Computed values

Within PBEsol, Ni5Sn2 (P4/mmm) is found to have an elastic constant C33 of 208.2 GPa, an elastic constant C44 of 84.32 GPa, a Poisson's ratio (Hill average) of 0.347, a longitudinal speed of sound in a polycrystal of 5.054 km/s, a transverse speed of sound in a polycrystal of 2.446 km/s and an elastic Debye temperature of 341.5 K.
Within PBEsol, intermetallic IrGa₂Al₆ (P6̄2m) is found to have an elastic constant C33 of 105.6 GPa, an elastic constant C44 of 37.45 GPa, a Poisson's ratio (Hill average) of 0.299, a longitudinal speed of sound in a polycrystal of 5.205 km/s, a transverse speed of sound in a polycrystal of 2.787 km/s and an elastic Debye temperature of 365.0 K.
platinum mercury fluoride (PtHgF₆) (R3̄) was studied in r²SCAN, where its elastic constant C33 equals 56.15 GPa, its elastic constant C44 equals 21.32 GPa, its Poisson's ratio (Hill average) equals 0.366 and its longitudinal speed of sound in a polycrystal equals 2.667 km/s.
intermetallic TiCo₂Al₅ (I4/mmm) was studied in HSE06, where its elastic constant C33 equals 232.5 GPa, its elastic constant C44 equals 113.7 GPa, its Poisson's ratio (Hill average) equals 0.200, its longitudinal speed of sound in a polycrystal equals 7.814 km/s, its transverse speed of sound in a polycrystal equals 4.787 km/s and its elastic Debye temperature equals 661.4 K.
Y2RePt3Si4 (P-4m2) was studied in r²SCAN, where its elastic constant C33 equals 254.9 GPa, its elastic constant C44 equals 67.55 GPa, its Poisson's ratio (Hill average) equals 0.319, its longitudinal speed of sound in a polycrystal equals 5.120 km/s, its transverse speed of sound in a polycrystal equals 2.637 km/s and its elastic Debye temperature equals 341.3 K.
Cs₄RbAuO₂Te (P4/mmm) (same cell size and shape as Cs₄RbAuO₂Se) was studied in r²SCAN, where its elastic constant C33 equals 55.04 GPa, its elastic constant C44 equals 6.32 GPa, its Poisson's ratio (Hill average) equals 0.332, its longitudinal speed of sound in a polycrystal equals 2.735 km/s, its transverse speed of sound in a polycrystal equals 1.371 km/s and its elastic Debye temperature equals 137.8 K.
Within LDA, cadmium mercury sulfide (Cd₂HgS₃) (P3m1) is found to have an elastic constant C33 of 98.71 GPa, an elastic constant C44 of 15.06 GPa, a Poisson's ratio (Hill average) of 0.376, a longitudinal speed of sound in a polycrystal of 3.866 km/s, a transverse speed of sound in a polycrystal of 1.725 km/s and an elastic Debye temperature of 199.4 K.
Within PBEsol, intermetallic La₁₂Sn₃Al (P4/mmm) is found to have an elastic constant C33 of 72.00 GPa, an elastic constant C44 of 33.94 GPa, a Poisson's ratio (Hill average) of 0.264, a longitudinal speed of sound in a polycrystal of 3.410 km/s, a transverse speed of sound in a polycrystal of 1.930 km/s and an elastic Debye temperature of 205.6 K.
When BaO (Fm-3m) is measured, the Poisson's ratio is 0.297 (isotropic average of measured elastic constants). When BaO (NaCl type, Fm-3m) is measured, the Debye temperature is 291 K (from elastic constants). When BaO (rock salt, Fm-3m) is measured, the longitudinal speed of sound is 4.523 km/s (298 K, adiabatic, Hill average of single-crystal constants, ultrasonic pulse) and the transverse speed of sound is 2.476 km/s (296 K, adiabatic, Hill average of single-crystal constants, ultrasonic pulse). Within r²SCAN, NiAs-type BaO (P63/mmc) is found to have an elastic constant C33 of 171.7 GPa, an elastic constant C44 of 24.08 GPa, a Poisson's ratio (Hill average) of 0.325, a longitudinal speed of sound in a polycrystal of 4.309 km/s, a transverse speed of sound in a polycrystal of 2.195 km/s and an elastic Debye temperature of 267.4 K.
In the lab, unstrained La2O3 (P-3m1) shows a Debye temperature of 433 K. Within PBEsol, lanthanum oxide (La₂O₃) (P3̄m1) (same cell size and shape as Pu₂O₃) is found to have an elastic constant C33 of 198.7 GPa, an elastic constant C44 of 93.74 GPa, a Poisson's ratio (Hill average) of 0.361, a longitudinal speed of sound in a polycrystal of 6.151 km/s, a transverse speed of sound in a polycrystal of 2.865 km/s and an elastic Debye temperature of 398.4 K.
Hf4Sb2AsP (P-3m1) was studied in PBEsol, where its elastic constant C33 equals 203.2 GPa, its elastic constant C44 equals 122.9 GPa, its Poisson's ratio (Hill average) equals 0.272, its longitudinal speed of sound in a polycrystal equals 4.509 km/s, its transverse speed of sound in a polycrystal equals 2.525 km/s and its elastic Debye temperature equals 305.5 K.
Within PBEsol, CsPdO₆Br (P312) (same cell size and shape as CsPdO₆I) is found to have an elastic constant C33 of 45.81 GPa, an elastic constant C44 of 11.45 GPa, a Poisson's ratio (Hill average) of 0.257, a longitudinal speed of sound in a polycrystal of 4.064 km/s, a transverse speed of sound in a polycrystal of 2.325 km/s and an elastic Debye temperature of 297.0 K.
Sc₄SeS₂ (R3̄m) was studied in r2SCAN+rVV10, where its elastic constant C33 equals 153.1 GPa, its elastic constant C44 equals 46.38 GPa and its Poisson's ratio (Hill average) equals 0.276.
intermetallic HfZrAl (P6₃/mmc) was studied in PBEsol, where its elastic constant C33 equals 200.7 GPa, its elastic constant C44 equals 63.33 GPa, its Poisson's ratio (Hill average) equals 0.277, its longitudinal speed of sound in a polycrystal equals 4.822 km/s, its transverse speed of sound in a polycrystal equals 2.679 km/s and its elastic Debye temperature equals 329.3 K.
intermetallic Sc₄ZrCd₅ (P4/mmm) was studied in PBEsol, where its elastic constant C33 equals 97.06 GPa, its elastic constant C44 equals 65.88 GPa, its Poisson's ratio (Hill average) equals 0.310, its longitudinal speed of sound in a polycrystal equals 4.405 km/s, its transverse speed of sound in a polycrystal equals 2.310 km/s and its elastic Debye temperature equals 278.4 K.
Within HSE06, scandium silver telluride (ScAgTe₂) (P3m1) is found to have an elastic constant C33 of 79.51 GPa, an elastic constant C44 of 12.40 GPa, a Poisson's ratio (Hill average) of 0.352, a longitudinal speed of sound in a polycrystal of 3.486 km/s, a transverse speed of sound in a polycrystal of 1.668 km/s and an elastic Debye temperature of 181.1 K.
Within PBEsol, CsBrF₆ (R3̄m) is found to have an elastic constant C33 of 19.31 GPa, an elastic constant C44 of 5.27 GPa, a Poisson's ratio (Hill average) of 0.311, a longitudinal speed of sound in a polycrystal of 2.224 km/s, a transverse speed of sound in a polycrystal of 1.164 km/s and an elastic Debye temperature of 145.7 K.
Within r²SCAN, cesium iron phosphide (CsFe₂P₂) (I4/mmm) is found to have an elastic constant C33 of 75.19 GPa, an elastic constant C44 of 26.87 GPa, a Poisson's ratio (Hill average) of 0.233, a longitudinal speed of sound in a polycrystal of 4.721 km/s, a transverse speed of sound in a polycrystal of 2.786 km/s and an elastic Debye temperature of 336.3 K.
intermetallic AuPd₂CoSn₂ (P3m1) was studied in PBEsol, where its elastic constant C33 equals 201.9 GPa, its elastic constant C44 equals 21.11 GPa, its Poisson's ratio (Hill average) equals 0.411, its longitudinal speed of sound in a polycrystal equals 4.037 km/s, its transverse speed of sound in a polycrystal equals 1.568 km/s and its elastic Debye temperature equals 209.6 K.
Within r²SCAN, CdCN2 (R-3m) is found to have an elastic constant C33 of 269.5 GPa, an elastic constant C44 of 10.32 GPa, a Poisson's ratio (Hill average) of 0.390, a longitudinal speed of sound in a polycrystal of 5.234 km/s, a transverse speed of sound in a polycrystal of 2.219 km/s and an elastic Debye temperature of 315.2 K.
intermetallic VCrCo₆ (P6̄m2) was studied in r²SCAN, where its elastic constant C33 equals 561.7 GPa, its elastic constant C44 equals 126.5 GPa, its Poisson's ratio (Hill average) equals 0.273, its longitudinal speed of sound in a polycrystal equals 7.311 km/s, its transverse speed of sound in a polycrystal equals 4.088 km/s and its elastic Debye temperature equals 622.3 K.
Within HSE06, intermetallic MgNi₅Sn (P4/mmm) is found to have an elastic constant C33 of 209.2 GPa, an elastic constant C44 of 78.45 GPa and a Poisson's ratio (Hill average) of 0.331.
yttrium gold boride (YAu₃B₂) (P6/mmm) was studied in PBEsol, where its elastic constant C33 equals 241.8 GPa, its elastic constant C44 equals 71.05 GPa, its Poisson's ratio (Hill average) equals 0.357, its longitudinal speed of sound in a polycrystal equals 4.286 km/s, its transverse speed of sound in a polycrystal equals 2.022 km/s and its elastic Debye temperature equals 273.9 K.
AgAlTe2 (I-42d) was studied in LDA, where its elastic constant C33 equals 69.85 GPa, its elastic constant C44 equals 25.60 GPa, its Poisson's ratio (Hill average) equals 0.357, its longitudinal speed of sound in a polycrystal equals 3.853 km/s, its transverse speed of sound in a polycrystal equals 1.817 km/s and its elastic Debye temperature equals 197.9 K.
chromium silver selenide (Cr₆AgSe₈) (R3̄) was studied in PBEsol, where its elastic constant C33 equals 211.2 GPa, its elastic constant C44 equals 30.33 GPa, its Poisson's ratio (Hill average) equals 0.353, its longitudinal speed of sound in a polycrystal equals 3.938 km/s, its transverse speed of sound in a polycrystal equals 1.876 km/s and its elastic Debye temperature equals 243.2 K.
Within PBEsol, intermetallic Sc₂Rh₄PbAl (P4/mmm) is found to have an elastic constant C33 of 236.1 GPa, an elastic constant C44 of 87.42 GPa, a Poisson's ratio (Hill average) of 0.299, a longitudinal speed of sound in a polycrystal of 5.322 km/s, a transverse speed of sound in a polycrystal of 2.851 km/s and an elastic Debye temperature of 378.7 K.
Within HISS, calcium yttrium sulfide (Ca₂YS₃) (P3̄m1) is found to have an elastic constant C33 of 129.2 GPa, an elastic constant C44 of 61.62 GPa, a Poisson's ratio (Hill average) of 0.220, a longitudinal speed of sound in a polycrystal of 6.549 km/s, a transverse speed of sound in a polycrystal of 3.926 km/s and an elastic Debye temperature of 460.9 K.
Within PBEsol, La₂RhPdB₂N₂ (P4̄m2) is found to have an elastic constant C33 of 303.5 GPa, an elastic constant C44 of 68.51 GPa, a Poisson's ratio (Hill average) of 0.310, a longitudinal speed of sound in a polycrystal of 5.813 km/s, a transverse speed of sound in a polycrystal of 3.051 km/s and an elastic Debye temperature of 423.1 K.
Within PBEsol, VFe3 (I4/mmm) (on the lattice of VPt3) (remark: doubtful) is found to have an elastic constant C33 of -18.00 GPa, an elastic constant C44 of -33.47 GPa and a largest spin moment on one atom of 2.561 μB.
Rb2Cd2SbBi (P4mm) (on the lattice of Rb2Cd2AsBi) was studied in PBEsol, where its elastic constant C33 equals 44.57 GPa, its elastic constant C44 equals 6.20 GPa, its Poisson's ratio (Hill average) equals 0.332, its longitudinal speed of sound in a polycrystal equals 2.703 km/s, its transverse speed of sound in a polycrystal equals 1.355 km/s and its elastic Debye temperature equals 142.7 K.
Within r²SCAN, TiGe₂O₆ (P3̄1m) (same cell size and shape as ZrGe₂O₆) is found to have an elastic constant C33 of 267.7 GPa, an elastic constant C44 of 122.0 GPa, a Poisson's ratio (Hill average) of 0.214, a longitudinal speed of sound in a polycrystal of 7.933 km/s, a transverse speed of sound in a polycrystal of 4.783 km/s and an elastic Debye temperature of 719.3 K.
Rb2LiAuH6 (I4/mmm) was studied in PBEsol, where its elastic constant C33 equals 25.11 GPa, its elastic constant C44 equals 13.48 GPa, its Poisson's ratio (Hill average) equals 0.201, its longitudinal speed of sound in a polycrystal equals 2.766 km/s, its transverse speed of sound in a polycrystal equals 1.692 km/s and its elastic Debye temperature equals 224.2 K.